{"formula": "MgYNiCu", "sg": "F-43m", "xc": "r²SCAN", "length of lattice vector a [angstrom]": 6.528}
{"formula": "YRh4B4", "sg": "P42/nmc", "case": "S substituting for B, 1 in 16", "xc": "r²SCAN", "length of lattice vector a [angstrom]": 5.342, "cell parameter along the c axis [angstrom]": 7.468, "average distance from the dopant site to its nearest neighbor [angstrom]": 1.978, "relative change in mean atomic volume [%]": 1.964}
{"formula": "LiNbO3-type O3SnZn", "case": "point defect Te_{Sn}, 1 in 8", "xc": "r²SCAN", "length of lattice vector a [angstrom]": 5.298, "cell parameter along the c axis [angstrom]": 14.07, "⟨d⟩ from the doped site to its 6 NNs [angstrom]": 2.150, "relative change in mean atomic volume [%]": 1.432}
{"formula": "FeIr2Zn", "sg": "P4/mmm", "xc": "GGA-PBEsol", "length of lattice vector a [angstrom]": 2.714, "cell parameter along the c axis [angstrom]": 7.113}
{"formula": "ZrTi6Ge4 (zirconium titanium germanide)", "sg": "R-3m, rhombohedral", "xc": "r²SCAN", "length of lattice vector a [angstrom]": 5.461, "cell parameter along the c axis [angstrom]": 21.14, "density ρ [g cm⁻³]": 6.104, "mean nearest-neighbour (NN) spacing [angstrom]": 2.690, "min. internuclear distance [angstrom]": 2.666}
{"formula": "ZrVGe (zirconium vanadium germanide)", "sg": "I4/mmm, tetragonal", "xc": "r²SCAN", "length of lattice vector a [angstrom]": 3.735, "cell parameter along the c axis [angstrom]": 14.52, "density ρ [g cm⁻³]": 7.043, "mean nearest-neighbour (NN) spacing [angstrom]": 2.659, "min. internuclear distance [angstrom]": 2.619, "experimental value": "a = 3.754, c = 14.488 Å (powder X-ray diffraction)"}
{"formula": "Ge4Si9C", "sg": "Cm", "xc": "GGA-PBEsol", "length of lattice vector a [angstrom]": 16.42, "cell parameter along the b axis [angstrom]": 3.774, "cell parameter along the c axis [angstrom]": 9.272}
{"formula": "beta-InSe", "sg": "P63/mmc, hexagonal", "xc": "r2SCAN+D3(BJ)", "length of lattice vector a [angstrom]": 4.021, "cell parameter along the c axis [angstrom]": 16.96, "density ρ [g cm⁻³]": 5.420, "mean nearest-neighbour (NN) spacing [angstrom]": 2.644, "avg. interlayer spacing [angstrom]": 8.479, "experimental value": "a = 4, c = 16.62 Å (powder, X-ray diffraction), density 5.55 g/cm³ (hexagonal)"}
{"formula": "2H delafossite CuO2Y", "case": "point defect Cd_{Y}, 1 in 8", "xc": "r²SCAN", "length of lattice vector a [angstrom]": 3.513, "cell parameter along the c axis [angstrom]": 11.43, "⟨d⟩ from the doped site to its 6 NNs [angstrom]": 2.348, "relative change in mean atomic volume [%]": -0.263}
{"formula": "cubic BP", "case": "point defect Cr_{B}, 1 in 27", "xc": "r²SCAN", "length of lattice vector a [angstrom]": 4.571, "⟨d⟩ from the doped site to its 4 NNs [angstrom]": 2.195, "relative change in mean atomic volume [%]": 2.294}
{"formula": "Fr2KAlCl6", "sg": "Fm-3m", "case": "Cs substituting for K, 1 in 4", "xc": "r²SCAN", "length of lattice vector a [angstrom]": 10.82, "⟨d⟩ from the doped site to its 6 NNs [angstrom]": 3.137, "relative change in mean atomic volume [%]": 3.417}
{"formula": "W4C3 (tungsten carbide)", "sg": "I4/mmm, tetragonal", "xc": "r²SCAN", "length of lattice vector a [angstrom]": 4.319, "cell parameter along the c axis [angstrom]": 8.473}
{"formula": "GeSc2Te", "sg": "R3m, rhombohedral", "case": "point defect Sb_{Te}, 1 in 7", "xc": "r²SCAN", "length of lattice vector a [angstrom]": 4.029, "cell parameter along the c axis [angstrom]": 20.16, "⟨d⟩ from the doped site to its 6 NNs [angstrom]": 2.995, "relative change in mean atomic volume [%]": -0.108}
{"formula": "LiSn2BiSe4 (lithium tin bismuth selenide)", "sg": "P2/m, monoclinic", "case": "point defect Zn_{Bi}, 1 in 4", "xc": "r²SCAN", "length of lattice vector a [angstrom]": 7.175, "cell parameter along the b axis [angstrom]": 4.142, "cell parameter along the c axis [angstrom]": 7.234, "⟨d⟩ from the doped site to its 6 NNs [angstrom]": 2.763, "relative change in mean atomic volume [%]": -2.052}
{"formula": "Co-Pd-Ni compound Co7PdNi2", "sg": "P3m1, trigonal", "xc": "r²SCAN", "length of lattice vector a [angstrom]": 2.519, "cell parameter along the c axis [angstrom]": 20.35}
{"formula": "InGa2AlP4", "sg": "Pmm2", "case": "Pb substituting for In, 1 in 4", "xc": "r²SCAN", "length of lattice vector a [angstrom]": 3.938, "cell parameter along the b axis [angstrom]": 3.945, "cell parameter along the c axis [angstrom]": 11.28, "⟨d⟩ from the doped site to its 4 NNs [angstrom]": 2.672, "relative change in mean atomic volume [%]": 1.310}